Relaxed structures from a DFT study of interstitial Pt in LiNbO3 (R3c)

They can include metastable forms and reference structures, such as a clean host or a free molecule. Learned potentials proposed many of the starting structures, and made any amorphous part.

A periodic cell (Li16Nb16O48Pt, charge +4), relaxed in r2SCAN with forces of up to 0.50 eV/Å left:
81
Lattice="-5.1376 -8.8986 0 -10.2753 0 0 -5.1376 -2.9662 -9.2559" pbc="T T T"
Li -17.959 -7.471 -9.15
Li -12.785 -7.457 -8.82
Nb -17.99 -10.453 -8.55
Nb -15.359 -6.007 -8.533
Nb -10.276 -5.98 -8.525
Nb -12.826 -10.432 -8.422
O -14.537 -10.584 -7.68
O -9.401 -10.639 -7.697
O -17.299 -8.921 -7.68
O -9.268 -7.351 -7.701
O -6.766 -6.217 -7.697
O -14.704 -4.448 -7.679
O -9.594 -4.433 -7.691
O -11.857 -2.922 -7.66
O -12.131 -8.912 -7.59
O -14.364 -7.355 -7.635
O -11.929 -6.194 -7.595
O -6.736 -2.939 -7.647
Li -7.71 -4.589 -7.111
Li -10.218 -8.951 -6.958
Li -15.41 -8.909 -6.955
Li -12.84 -4.532 -7.018
Nb -7.687 -7.515 -6.256
Nb -10.349 -2.991 -6.284
Nb -5.112 -3.045 -6.27
Nb -12.812 -7.45 -6.137
O -8.714 -8.85 -5.385
O -16.302 -7.678 -5.364
O -8.396 -5.928 -5.438
O -6.086 -4.423 -5.365
O -8.607 -3.152 -5.402
O -16.103 -10.393 -5.325
O -10.942 -10.417 -5.348
O -13.826 -8.842 -5.312
O -11.158 -7.638 -5.268
O -13.546 -5.917 -5.304
O -11.261 -4.385 -5.338
O -13.717 -3.199 -5.346
Li -15.438 -6.034 -4.674
Li -10.225 -6.006 -4.681
Li -12.846 -1.497 -4.658
Li -7.697 -1.52 -4.61
Nb -7.769 -4.434 -4.184
Nb -10.264 -9.056 -3.962
Nb -12.834 -4.469 -4.01
Nb -15.344 -8.945 -3.947
O -11.853 -5.872 -3.053
O -9.321 -4.735 -3.058
O -12.12 -2.948 -3.054
O -4.106 -1.446 -3.05
O -11.925 -9.195 -3.042
O -6.841 -9.052 -3.036
O -9.491 -7.458 -3.039
O -14.754 -7.394 -3.038
O -6.798 -5.875 -3.014
O -4.246 -4.652 -3.032
O -7.073 -3.059 -3.022
O -9.29 -1.414 -3.02
Li -10.2 -3.04 -2.355
Li -12.85 -7.552 -2.34
Li -5.184 -2.966 -2.35
Pt -7.687 -7.463 -2.098
Nb -10.434 -5.963 -1.682
Nb -5.021 -5.87 -1.671
Li -7.718 -4.472 -1.652
Nb -2.516 -1.692 -1.631
Nb -7.692 -1.538 -1.601
O -8.377 -8.866 -0.809
O -6.155 -7.368 -0.798
O -8.53 -6.133 -0.812
O -13.515 -8.902 -0.736
O -11.267 -7.367 -0.747
O -13.737 -6.156 -0.706
O -10.934 -4.466 -0.72
O -5.922 -4.478 -0.722
O -8.632 -2.998 -0.742
O -3.546 -2.927 -0.713
O -6.017 -1.754 -0.737
O -11.142 -1.745 -0.729
Li -10.259 -0.073 -0.072
Li -5.137 -0.07 -0.079

A periodic cell (Li16Nb16O48Pt, charge +3, atomic moments summing to 0.9 μB), relaxed in r2SCAN with forces of up to 0.20 eV/Å left:
81
Lattice="-5.1376 -8.8986 0 -10.2753 0 0 -5.1376 -2.9662 -9.2559" pbc="T T T"
Li -17.97 -7.451 -9.254
Pt -12.788 -7.397 -8.829
Nb -12.865 -10.481 -8.581
Nb -17.94 -10.378 -8.579
Nb -15.466 -5.86 -8.59
Nb -10.192 -5.896 -8.506
O -9.361 -10.603 -7.685
O -14.509 -10.516 -7.685
O -17.285 -8.85 -7.668
O -9.267 -7.32 -7.682
O -6.78 -6.145 -7.664
O -14.685 -4.414 -7.676
O -9.526 -4.363 -7.674
O -11.812 -2.846 -7.669
O -6.702 -2.839 -7.663
O -12.107 -8.847 -7.595
O -14.389 -7.301 -7.6
O -11.823 -5.984 -7.421
Li -10.219 -8.919 -6.97
Li -7.661 -4.463 -7.048
Li -15.394 -8.908 -6.922
Li -12.842 -4.399 -6.912
Nb -10.307 -2.961 -6.25
Nb -5.066 -2.924 -6.261
Nb -7.68 -7.477 -6.238
Nb -12.819 -7.41 -6.021
O -8.405 -5.907 -5.424
O -6.087 -4.37 -5.443
O -8.573 -3.113 -5.409
O -16.068 -10.309 -5.342
O -10.936 -10.349 -5.348
O -8.692 -8.829 -5.35
O -16.301 -7.624 -5.336
O -11.245 -4.291 -5.313
O -13.704 -3.157 -5.335
O -13.792 -8.808 -5.249
O -11.135 -7.586 -5.233
O -13.56 -5.88 -5.237
Li -5.171 -5.97 -4.636
Li -10.243 -5.885 -4.617
Li -12.804 -1.504 -4.628
Li -7.656 -1.501 -4.638
Nb -7.655 -4.437 -4.191
Nb -15.422 -8.962 -3.888
Nb -10.193 -8.926 -3.911
Nb -12.864 -4.425 -3.883
O -6.697 -5.747 -3.058
O -9.293 -4.716 -3.07
O -11.917 -9.154 -3.029
O -6.82 -9.087 -3.019
O -14.733 -7.37 -3.025
O -9.557 -7.431 -2.987
O -11.841 -5.812 -3.041
O -4.224 -4.576 -2.953
O -7.082 -2.995 -3.035
O -12.118 -2.9 -3.011
O -9.312 -1.397 -2.957
O -4.116 -1.415 -2.999
Li -7.662 -7.422 -2.379
Li -10.236 -3.062 -2.436
Li -12.819 -7.439 -2.333
Li -5.177 -2.971 -2.315
Li -7.779 -4.618 -1.811
Nb -5.103 -6.013 -1.665
Nb -10.325 -5.938 -1.666
Nb -7.639 -1.438 -1.658
Nb -2.564 -1.524 -1.623
O -8.58 -6.1 -0.797
O -13.511 -8.876 -0.72
O -8.368 -8.859 -0.705
O -11.278 -7.321 -0.748
O -6.134 -7.283 -0.727
O -13.736 -6.128 -0.717
O -10.904 -4.394 -0.73
O -5.927 -4.434 -0.695
O -8.564 -2.973 -0.693
O -3.533 -2.861 -0.688
O -11.133 -1.66 -0.699
O -6.02 -1.721 -0.707
Li -15.369 -8.871 -0.015
Li -10.281 -8.906 -0.032

A periodic cell (Li16Nb16O48Pt, charge +2), relaxed in r2SCAN with forces of up to 0.23 eV/Å left:
81
Lattice="-5.1376 -8.8986 0 -10.2753 0 0 -5.1376 -2.9662 -9.2559" pbc="T T T"
Li -15.448 -11.81 -9.169
Li -12.829 -7.542 -9.24
Li -5.13 -2.974 -9.186
Pt -7.632 -5.889 -8.848
Nb -15.156 -5.987 -8.568
Nb -10.466 -5.813 -8.631
Nb -12.826 -10.415 -8.524
Nb -17.976 -10.307 -8.513
O -9.001 -6.991 -7.826
O -9.397 -10.553 -7.677
O -14.343 -7.422 -7.665
O -14.645 -4.391 -7.694
O -9.712 -4.354 -7.65
O -6.711 -2.906 -7.656
O -14.504 -10.589 -7.636
O -12.135 -8.897 -7.624
O -17.27 -8.846 -7.565
O -11.996 -6.143 -7.63
O -11.882 -2.8 -7.631
O -6.452 -6.08 -7.286
Li -15.398 -8.955 -6.951
Li -10.276 -8.962 -6.935
Li -12.822 -4.398 -6.933
Li -7.762 -4.343 -6.725
Nb -5.143 -2.982 -6.25
Nb -12.859 -7.48 -6.194
Nb -10.3 -2.956 -6.214
Nb -7.653 -7.434 -6.146
O -10.962 -10.328 -5.376
O -8.751 -8.78 -5.408
O -11.139 -7.574 -5.377
O -11.285 -4.368 -5.356
O -13.739 -3.169 -5.352
O -16.129 -10.336 -5.314
O -13.832 -8.85 -5.298
O -13.562 -5.952 -5.34
O -8.371 -5.874 -5.324
O -6.114 -4.293 -5.297
O -8.619 -3.17 -5.326
O -16.298 -7.618 -5.224
Li -7.752 -10.376 -4.755
Li -7.676 -1.566 -4.652
Li -10.225 -5.908 -4.65
Li -5.15 -5.939 -4.563
Nb -10.323 -8.873 -3.977
Nb -12.84 -4.479 -3.999
Nb -15.371 -8.929 -3.897
Nb -7.701 -4.453 -3.882
O -4.156 -1.358 -3.154
O -11.996 -9.071 -3.067
O -9.577 -7.388 -3.059
O -6.828 -9.104 -3.019
O -14.735 -7.428 -2.981
O -6.696 -5.818 -3.008
O -9.379 -4.675 -3.044
O -4.214 -4.716 -3.017
O -12.208 -3.009 -2.953
O -7.017 -2.895 -3.037
O -9.348 -1.443 -2.959
O -11.888 -5.784 -2.947
Li -5.118 -3.01 -2.569
Li -12.863 -7.402 -2.261
Li -7.678 -7.39 -2.3
Li -10.301 -3.087 -2.337
Nb -2.666 -1.377 -1.766
Nb -7.743 -1.412 -1.655
Nb -10.212 -6.018 -1.613
Nb -5.185 -5.958 -1.567
Li -12.744 -4.651 -1.32
O -3.848 -2.858 -1.037
O -10.8 -4.43 -0.757
O -8.459 -8.861 -0.729
O -13.552 -8.844 -0.72
O -6.138 -7.372 -0.717
O -11.282 -7.299 -0.7
O -8.546 -6.182 -0.717
O -13.75 -6.128 -0.73
O -8.608 -2.872 -0.701
O -6.081 -1.572 -0.683
O -5.87 -4.469 -0.618
O -11.332 -1.789 -0.568

A periodic cell (Li16Nb16O48Pt, charge +2), relaxed in r2SCAN with forces of up to 0.22 eV/Å left:
81
Lattice="-5.1376 -8.8986 0 -10.2753 0 0 -5.1376 -2.9662 -9.2559" pbc="T T T"
Li -10.25 -11.787 -9.225
Li -12.871 -7.435 -9.236
Li -10.257 -2.987 -9.235
Nb -17.937 -10.386 -8.768
Nb -12.872 -10.326 -8.494
Nb -15.325 -5.914 -8.497
Nb -10.34 -5.933 -8.527
O -9.298 -10.618 -7.659
O -17.359 -8.886 -7.661
O -9.306 -7.254 -7.711
O -6.798 -6.097 -7.685
O -14.528 -10.519 -7.566
O -12.143 -8.834 -7.612
O -14.41 -7.315 -7.612
O -11.999 -6.106 -7.589
O -9.661 -4.371 -7.598
O -11.88 -2.757 -7.616
O -6.695 -2.825 -7.625
O -14.653 -4.435 -7.533
Li -10.234 -8.9 -7.043
Li -15.451 -8.843 -7.032
Li -7.717 -4.424 -6.955
Li -12.807 -4.414 -6.846
Li -18.099 -10.18 -6.358
Nb -7.704 -7.296 -6.299
Nb -5.203 -2.959 -6.272
Nb -12.854 -7.357 -6.184
Nb -10.269 -3.013 -6.238
O -8.865 -8.631 -5.582
O -8.417 -5.805 -5.37
O -10.944 -10.338 -5.345
O -13.902 -8.804 -5.333
O -16.382 -7.638 -5.308
O -13.541 -5.881 -5.267
O -11.308 -4.294 -5.278
O -6.141 -4.334 -5.337
O -8.633 -3.103 -5.297
O -13.72 -3.033 -5.259
O -16.313 -10.399 -5.246
O -11.245 -7.582 -5.232
Li -12.811 -10.368 -4.621
Li -10.288 -5.92 -4.598
Li -5.129 -5.889 -4.588
Pt -2.609 -1.57 -4.122
Nb -15.328 -8.862 -3.95
Nb -10.219 -8.885 -3.963
Nb -7.693 -4.46 -3.923
Nb -12.783 -4.447 -3.761
O -11.902 -9.139 -3.058
O -6.847 -9.101 -2.955
O -14.756 -7.371 -3.001
O -9.507 -7.431 -3.031
O -11.814 -5.91 -3.027
O -6.709 -5.815 -3.018
O -9.374 -4.685 -3.015
O -4.252 -4.623 -3.019
O -7.041 -2.927 -3.008
O -9.311 -1.37 -3.028
O -4.205 -1.45 -2.895
Li -12.807 -7.476 -2.461
O -12.028 -3.284 -2.485
Li -5.166 -3.014 -2.264
Li -7.684 -7.423 -2.247
Li -10.141 -3.002 -2.242
Nb -10.242 -5.926 -1.613
Nb -5.178 -5.907 -1.583
Nb -7.685 -1.492 -1.633
Nb -2.511 -1.516 -1.387
O -13.56 -8.834 -0.791
O -11.226 -7.373 -0.769
O -6.124 -7.275 -0.682
O -8.568 -6.158 -0.695
O -13.74 -6.068 -0.743
O -5.862 -4.367 -0.699
O -8.707 -2.845 -0.708
O -6.056 -1.649 -0.681
O -8.382 -8.875 -0.587
O -10.863 -4.5 -0.584
O -3.585 -2.83 -0.591
O -11.106 -1.594 -0.567
Li -12.83 -4.431 -0.003

A periodic cell (Li16Nb16O48Pt, charge +1, atomic moments summing to 0.9 μB), relaxed in r2SCAN with forces of up to 0.27 eV/Å left:
81
Lattice="-5.1376 -8.8986 0 -10.2753 0 0 -5.1376 -2.9662 -9.2559" pbc="T T T"
Li -10.322 -2.978 -9.254
Nb -12.854 -10.417 -8.64
Nb -15.444 -5.955 -8.57
Nb -17.975 -10.377 -8.526
Nb -10.249 -5.968 -8.514
O -14.495 -10.632 -7.651
O -9.373 -10.594 -7.689
O -17.277 -8.837 -7.672
O -14.423 -7.285 -7.699
O -6.846 -6.111 -7.679
O -14.72 -4.405 -7.703
O -11.837 -2.86 -7.66
O -12.214 -8.942 -7.604
O -9.294 -7.378 -7.636
O -11.964 -6.165 -7.641
O -9.593 -4.462 -7.605
O -6.757 -2.822 -7.59
Li -15.403 -8.917 -7.079
Li -10.294 -8.977 -6.968
Li -12.825 -4.461 -6.956
Li -7.719 -4.457 -6.897
Nb -12.842 -7.363 -6.28
Nb -7.737 -7.378 -6.26
Nb -5.076 -3.046 -6.266
Nb -10.325 -2.987 -6.218
Li -12.737 -10.566 -5.948
O -14.052 -8.829 -5.612
O -10.807 -10.343 -5.435
O -11.08 -7.59 -5.402
O -11.277 -4.384 -5.351
O -13.692 -3.218 -5.355
O -8.612 -3.161 -5.369
O -16.156 -10.384 -5.29
O -8.582 -8.824 -5.327
O -16.331 -7.548 -5.339
O -13.565 -5.914 -5.333
O -8.39 -5.881 -5.341
O -6.135 -4.325 -5.329
Li -10.244 -5.932 -4.604
Li -5.166 -5.917 -4.573
Li -12.864 -1.586 -4.609
Pt -12.764 -8.948 -4.107
Nb -10.095 -8.916 -3.966
Nb -15.588 -8.837 -3.967
Nb -12.832 -4.471 -3.901
Nb -7.702 -4.376 -3.896
O -9.532 -7.334 -3.079
O -9.397 -4.601 -3.052
O -4.054 -1.463 -3.084
O -6.874 -9.074 -2.998
O -14.847 -7.33 -3.049
O -11.85 -5.855 -3.028
O -6.744 -5.769 -3.01
O -4.232 -4.647 -3.011
O -12.131 -2.951 -3.015
O -9.237 -1.219 -3.027
O -7.004 -2.909 -2.948
O -11.524 -9.119 -2.577
Li -7.705 -7.366 -2.331
Li -10.263 -2.963 -2.312
Li -5.128 -2.979 -2.319
Li -12.887 -7.278 -2.112
Nb -10.274 -5.935 -1.635
Nb -5.168 -5.929 -1.596
Nb -2.597 -1.541 -1.585
Nb -7.694 -1.522 -1.517
O -8.446 -8.907 -0.722
O -13.51 -8.84 -0.708
O -11.254 -7.251 -0.692
O -6.141 -7.344 -0.735
O -13.752 -6.135 -0.719
O -8.594 -6.129 -0.737
O -10.957 -4.396 -0.736
O -5.854 -4.432 -0.676
O -8.719 -2.886 -0.717
O -3.58 -2.906 -0.699
O -11.17 -1.668 -0.742
O -6.061 -1.733 -0.565
Li -12.837 -4.503 -0.003
Li -7.729 -4.457 -0.004
Li -10.238 -0.011 -0.031

A periodic cell (Li16Nb16O48Pt), relaxed in r2SCAN with forces of up to 0.27 eV/Å left:
81
Lattice="-5.1376 -8.8986 0 -10.2753 0 0 -5.1376 -2.9662 -9.2559" pbc="T T T"
Li -10.286 -2.97 -9.213
Nb -17.966 -10.428 -8.552
Nb -12.861 -10.278 -8.582
Nb -10.297 -5.969 -8.522
Nb -15.356 -5.821 -8.466
Li -7.792 -4.243 -8.261
O -6.957 -6.236 -7.87
O -14.489 -4.186 -7.839
O -6.633 -2.695 -7.77
O -17.273 -8.878 -7.652
O -12.191 -8.757 -7.671
O -9.586 -4.403 -7.674
O -14.487 -10.567 -7.628
O -9.351 -10.445 -7.646
O -9.35 -7.333 -7.591
O -14.463 -7.245 -7.6
O -11.967 -6.095 -7.638
O -11.814 -2.835 -7.646
Li -15.421 -8.907 -6.9
Li -10.36 -8.929 -6.905
Li -12.767 -4.412 -6.937
Pt -6.553 -5.077 -6.313
Nb -5.047 -2.943 -6.326
Nb -7.752 -7.582 -6.242
Nb -12.852 -7.406 -6.199
Nb -10.206 -3.002 -6.202
O -10.928 -10.238 -5.427
O -11.232 -4.367 -5.352
O -13.665 -3.155 -5.381
O -16.062 -10.378 -5.315
O -8.677 -8.875 -5.286
O -13.824 -8.785 -5.317
O -16.328 -7.719 -5.347
O -11.179 -7.575 -5.32
O -13.542 -5.872 -5.312
O -8.388 -6.009 -5.224
O -8.589 -3.138 -5.244
O -5.965 -3.904 -4.844
Li -12.796 -1.534 -4.652
Li -10.275 -5.968 -4.573
Li -7.639 -1.5 -4.649
Li -15.323 -6.044 -4.448
Nb -15.41 -8.929 -3.898
Nb -10.318 -8.937 -3.923
Nb -12.827 -4.444 -3.934
Nb -7.741 -4.455 -3.832
O -11.99 -9.12 -3.042
O -6.841 -9.073 -3.028
O -14.732 -7.36 -3.034
O -9.621 -7.396 -3.032
O -11.848 -5.812 -3.02
O -6.691 -5.809 -3.012
O -9.429 -4.611 -2.989
O -4.192 -4.637 -3
O -12.138 -2.907 -3.03
O -9.345 -1.371 -2.952
O -4.2 -1.412 -3.012
O -7.129 -2.926 -2.839
Li -7.712 -7.384 -2.353
Li -12.848 -7.432 -2.298
Li -5.194 -3.008 -2.324
Li -10.274 -2.988 -2.216
Nb -2.603 -1.489 -1.684
Nb -10.31 -5.916 -1.591
Nb -5.105 -5.925 -1.578
Nb -7.717 -1.469 -1.555
O -13.541 -8.755 -0.763
O -6.129 -7.275 -0.753
O -8.583 -6.101 -0.758
O -11.255 -7.31 -0.71
O -13.711 -6.075 -0.71
O -10.907 -4.388 -0.682
O -5.818 -4.374 -0.71
O -3.568 -2.813 -0.681
O -6.064 -1.639 -0.653
O -8.382 -8.903 -0.641
O -8.738 -2.808 -0.647
O -11.267 -1.655 -0.625
Li -12.801 -4.443 -0.051
Li -5.151 -8.858 -0.042
Li -7.728 -4.41 0

A periodic cell (Li16Nb16O48Pt, charge -1, atomic moments summing to 0.9 μB), relaxed in r2SCAN with forces of up to 0.33 eV/Å left:
81
Lattice="-5.1376 -8.8986 0 -10.2753 0 0 -5.1376 -2.9662 -9.2559" pbc="T T T"
Nb -12.824 -10.393 -8.605
Nb -10.301 -5.969 -8.599
Nb -17.95 -10.392 -8.526
Nb -15.395 -5.89 -8.534
O -14.542 -10.599 -7.751
O -9.386 -10.546 -7.694
O -17.278 -8.845 -7.697
O -12.129 -8.849 -7.665
O -9.269 -7.332 -7.71
O -11.936 -6.144 -7.689
O -9.58 -4.413 -7.687
O -11.859 -2.875 -7.668
O -6.691 -2.839 -7.684
O -14.43 -7.267 -7.624
O -6.779 -6.093 -7.625
O -14.676 -4.399 -7.627
Li -15.411 -8.941 -6.951
Li -10.284 -8.901 -6.968
Li -7.695 -4.425 -6.962
Li -12.772 -4.478 -6.907
Nb -12.838 -7.546 -6.276
Nb -7.789 -7.447 -6.28
Nb -10.226 -2.999 -6.284
Nb -5.121 -2.921 -6.264
O -13.856 -9.06 -5.571
O -13.356 -5.752 -5.473
O -16.15 -10.403 -5.383
O -10.961 -10.323 -5.353
O -8.747 -8.816 -5.382
O -16.393 -7.748 -5.436
O -11.161 -7.601 -5.36
O -11.221 -4.302 -5.362
O -6.146 -4.276 -5.409
O -8.562 -3.177 -5.363
O -8.361 -5.901 -5.334
O -13.727 -3.092 -5.342
Li -5.641 -5.986 -5.041
Li -7.715 -10.339 -4.6
Li -10.331 -5.91 -4.614
Li -7.674 -1.514 -4.638
Nb -15.427 -9.063 -4.012
Pt -14.018 -6.869 -3.969
Nb -10.261 -8.873 -3.913
Nb -12.872 -4.355 -3.914
Nb -7.685 -4.419 -3.918
O -6.876 -9.112 -3.117
O -6.629 -5.811 -3.142
O -9.232 -1.467 -3.085
O -11.94 -9.088 -3.029
O -9.576 -7.349 -3.024
O -11.73 -5.7 -3.042
O -9.312 -4.599 -2.996
O -12.069 -2.868 -3.009
O -6.968 -2.905 -3.04
O -4.148 -1.337 -3.026
O -4.19 -4.292 -2.873
O -14.907 -7.79 -2.492
Li -7.632 -7.42 -2.329
Li -10.244 -2.985 -2.291
Li -5.156 -2.835 -2.241
Li -12.638 -7.526 -2.049
Nb -5.041 -5.897 -1.703
Nb -10.279 -5.89 -1.595
Nb -7.708 -1.51 -1.619
Nb -2.513 -1.474 -1.634
O -8.35 -8.804 -0.772
O -13.459 -8.878 -0.686
O -11.248 -7.302 -0.721
O -6.2 -7.136 -0.679
O -13.693 -6.112 -0.725
O -8.617 -6.047 -0.697
O -10.962 -4.358 -0.703
O -5.802 -4.359 -0.726
O -8.681 -2.865 -0.717
O -3.496 -2.789 -0.688
O -6.01 -1.66 -0.746
O -11.114 -1.603 -0.705
Li -5.129 -8.768 -0.147
Li -7.649 -4.471 -0.001
Li -12.838 -4.432 -0.014
Li -5.082 -0.002 -0.003

A periodic cell (Li16Nb16O48Pt, charge -1, atomic moments summing to 0.9 μB), relaxed in r2SCAN with forces of up to 0.34 eV/Å left:
81
Lattice="-5.1376 -8.8986 0 -10.2753 0 0 -5.1376 -2.9662 -9.2559" pbc="T T T"
Li -7.666 -7.388 -9.189
Li -12.863 -7.315 -9.226
Li -15.367 -11.724 -9.073
Nb -17.982 -10.395 -8.595
Nb -15.363 -5.979 -8.567
Nb -12.81 -10.344 -8.499
Nb -10.241 -5.933 -8.458
O -14.365 -7.318 -7.651
O -14.52 -10.556 -7.64
O -9.403 -10.53 -7.629
O -17.333 -8.831 -7.6
O -9.305 -7.322 -7.597
O -6.797 -6.104 -7.639
O -14.701 -4.442 -7.583
O -9.612 -4.36 -7.617
O -6.733 -2.86 -7.614
O -11.881 -2.799 -7.596
O -12.11 -8.882 -7.549
O -11.911 -6.179 -7.491
Li -7.723 -4.47 -6.965
Li -15.396 -8.891 -6.93
Li -12.803 -4.477 -6.911
Li -10.234 -8.876 -6.823
Nb -5.081 -2.97 -6.344
Nb -12.846 -7.4 -6.168
Nb -7.681 -7.442 -6.246
Nb -10.312 -2.92 -6.183
O -13.905 -8.818 -5.382
O -8.429 -5.854 -5.373
O -16.156 -10.303 -5.311
O -8.748 -8.693 -5.292
O -16.302 -7.551 -5.301
O -11.187 -7.611 -5.259
O -13.539 -5.899 -5.264
O -11.288 -4.328 -5.315
O -13.748 -3.165 -5.295
O -8.64 -3.13 -5.344
O -10.931 -10.407 -5.19
O -6.105 -4.255 -5.209
Li -7.767 -10.325 -4.745
Li -7.733 -1.497 -4.664
Li -10.285 -5.959 -4.609
Li -5.126 -5.899 -4.579
Nb -7.751 -4.533 -3.984
Nb -10.382 -8.928 -3.862
Nb -15.365 -8.826 -3.909
Nb -12.797 -4.421 -3.865
Li -5.323 -3.127 -3.666
O -3.904 -1.414 -3.258
O -12.242 -8.942 -3.185
O -7.235 -2.915 -3.07
O -6.77 -9.002 -2.979
O -14.744 -7.307 -2.995
O -11.878 -5.82 -2.984
O -6.731 -5.791 -2.968
O -9.437 -4.681 -3.022
O -4.248 -4.598 -3.029
O -9.396 -1.366 -3.002
O -9.625 -7.422 -2.915
O -12.075 -2.946 -2.923
Li -12.907 -7.354 -2.29
Li -7.697 -7.399 -2.252
Li -10.173 -3.02 -2.265
Pt -5.114 -1.665 -1.714
Nb -7.733 -1.411 -1.728
Nb -10.231 -5.932 -1.604
Nb -5.153 -5.828 -1.555
Nb -2.398 -1.402 -1.607
O -13.562 -8.756 -0.737
O -8.276 -8.784 -0.691
O -6.095 -7.231 -0.657
O -8.583 -6.082 -0.655
O -13.743 -6.032 -0.693
O -10.97 -4.398 -0.667
O -8.784 -2.802 -0.735
O -11.263 -7.252 -0.629
O -5.856 -4.367 -0.607
O -3.447 -2.767 -0.572
O -11.106 -1.58 -0.634
O -6.436 -1.68 -0.239
Li -15.376 -8.83 -0.026

A periodic cell (Li16Nb16O48Pt, charge +2), relaxed in r2SCAN with forces of up to 0.22 eV/Å left:
81
Lattice="-5.1376 -8.8986 0 -10.2753 0 0 -5.1376 -2.9662 -9.2559" pbc="T T T"
Li -10.377 -3.078 -9.208
Li -12.813 -7.534 -8.833
Nb -17.973 -10.424 -8.593
Nb -15.38 -5.989 -8.553
Nb -10.253 -6.02 -8.565
Nb -12.879 -10.478 -8.495
O -14.568 -10.555 -7.65
O -9.365 -10.614 -7.698
O -17.287 -8.894 -7.707
O -9.277 -7.401 -7.703
O -6.785 -6.187 -7.714
O -14.669 -4.438 -7.71
O -11.844 -2.899 -7.69
O -12.187 -8.944 -7.607
O -14.398 -7.342 -7.642
O -11.946 -6.244 -7.634
O -9.685 -4.536 -7.587
O -6.665 -2.859 -7.634
Li -7.708 -4.503 -7.195
Li -10.279 -8.961 -6.977
Li -15.411 -8.899 -6.958
Li -12.796 -4.55 -6.99
Nb -7.71 -7.51 -6.271
Nb -10.336 -2.981 -6.258
Nb -5.067 -3.013 -6.297
Nb -12.814 -7.434 -6.164
O -6.093 -4.393 -5.499
O -8.69 -8.851 -5.366
O -16.317 -7.663 -5.375
O -8.4 -5.926 -5.436
O -11.253 -4.38 -5.351
O -8.595 -3.108 -5.45
O -16.145 -10.38 -5.318
O -10.913 -10.403 -5.336
O -13.837 -8.842 -5.324
O -11.147 -7.641 -5.29
O -13.534 -5.925 -5.32
O -13.695 -3.191 -5.33
Li -15.43 -5.987 -4.684
Li -10.248 -5.962 -4.711
Li -7.689 -1.519 -4.637
Li -2.57 -1.511 -4.573
Nb -7.702 -4.438 -4.205
Nb -15.357 -8.957 -3.976
Nb -10.282 -9.033 -3.956
Nb -12.809 -4.419 -3.938
O -6.55 -5.568 -3.179
O -14.754 -7.396 -3.077
O -11.784 -5.887 -3.08
O -9.262 -4.735 -3.06
O -7.092 -2.944 -3.072
O -11.942 -9.134 -3.046
O -6.838 -9.131 -3.035
O -9.469 -7.497 -3.023
O -4.146 -4.665 -2.966
O -12.128 -2.962 -3.012
O -9.319 -1.403 -3.018
O -4.127 -1.416 -2.995
Li -12.871 -7.497 -2.354
Li -10.264 -2.996 -2.323
Li -5.146 -3.009 -2.329
Pt -7.671 -7.551 -2.079
Nb -10.376 -5.965 -1.708
Nb -5.117 -5.96 -1.683
Li -7.723 -4.454 -1.684
Nb -7.696 -1.543 -1.627
Nb -2.605 -1.518 -1.511
O -6.103 -7.458 -0.774
O -11.23 -7.362 -0.753
O -13.751 -6.179 -0.754
O -8.497 -6.128 -0.829
O -8.64 -2.991 -0.763
O -3.593 -2.989 -0.753
O -13.508 -8.896 -0.75
O -10.912 -4.473 -0.737
O -5.962 -4.529 -0.736
O -6.042 -1.768 -0.725
O -11.152 -1.738 -0.734
O -3.347 -0.378 -0.212
Li -12.84 -4.508 -0.002
Li -10.233 -0.097 -0.035

A periodic cell (Li16Nb16O48Pt, charge +3, atomic moments summing to 0.9 μB), relaxed in r2SCAN with forces of up to 0.20 eV/Å left:
81
Lattice="-5.1376 -8.8986 0 -10.2753 0 0 -5.1376 -2.9662 -9.2559" pbc="T T T"
Li -7.714 -7.413 -9.246
Nb -18.04 -10.338 -8.551
Nb -12.865 -10.328 -8.564
Nb -10.337 -5.982 -8.59
Nb -15.431 -5.907 -8.435
O -9.438 -10.553 -7.681
O -14.561 -10.506 -7.673
O -17.357 -8.819 -7.656
O -12.187 -8.812 -7.655
O -9.335 -7.268 -7.66
O -9.595 -4.401 -7.714
O -11.905 -2.849 -7.711
O -14.466 -7.305 -7.592
O -11.994 -6.093 -7.64
O -6.861 -6.077 -7.628
O -14.749 -4.381 -7.579
O -6.769 -2.809 -7.647
Li -15.495 -8.882 -6.974
Li -10.288 -8.892 -6.949
Li -12.88 -4.398 -6.936
Li -7.728 -4.437 -6.913
Nb -10.279 -3.031 -6.477
Nb -12.87 -7.379 -6.269
Nb -5.242 -2.908 -6.253
Nb -7.736 -7.355 -6.24
O -11.007 -10.276 -5.353
O -8.792 -8.71 -5.397
O -13.764 -3.073 -5.361
O -16.16 -10.397 -5.325
O -13.853 -8.788 -5.331
O -16.348 -7.621 -5.329
O -11.208 -7.557 -5.327
O -13.552 -5.853 -5.335
O -8.43 -5.843 -5.329
O -6.197 -4.278 -5.34
O -11.296 -4.239 -5.325
O -8.73 -3.134 -5.321
Li -10.292 -5.88 -4.647
Li -5.211 -5.889 -4.643
Li -7.723 -1.528 -4.645
Pt -2.583 -1.493 -4.418
Nb -15.314 -8.838 -3.97
Nb -10.4 -8.79 -3.931
Nb -12.872 -4.525 -3.907
Nb -7.732 -4.438 -3.905
Li -10.285 -2.993 -3.933
O -6.866 -9.092 -3.094
O -4.163 -1.379 -3.106
O -12.006 -9.057 -3.022
O -14.751 -7.351 -3.008
O -9.624 -7.338 -3.019
O -11.89 -5.838 -3.026
O -6.744 -5.796 -3.033
O -4.276 -4.603 -3.038
O -9.456 -4.539 -3.032
O -7.087 -2.876 -3.039
O -9.399 -1.424 -3.025
O -12.031 -3.011 -2.922
Li -7.74 -7.403 -2.358
Li -5.194 -2.946 -2.366
Li -12.868 -7.411 -2.216
Li -10.291 -2.941 -1.85
Nb -10.306 -5.892 -1.578
Nb -5.182 -5.914 -1.602
Nb -7.758 -1.485 -1.577
Nb -2.581 -1.479 -1.5
O -13.565 -8.82 -0.746
O -8.432 -8.838 -0.712
O -11.313 -7.25 -0.725
O -6.179 -7.283 -0.735
O -13.788 -6.091 -0.716
O -8.625 -6.088 -0.721
O -10.965 -4.37 -0.655
O -5.881 -4.37 -0.722
O -3.592 -2.854 -0.722
O -6.07 -1.655 -0.741
O -8.746 -2.818 -0.645
O -11.196 -1.629 -0.628
Li -10.35 -8.872 -0.157
Li -5.146 -8.853 -0.001
Li -7.767 -4.431 -0.037
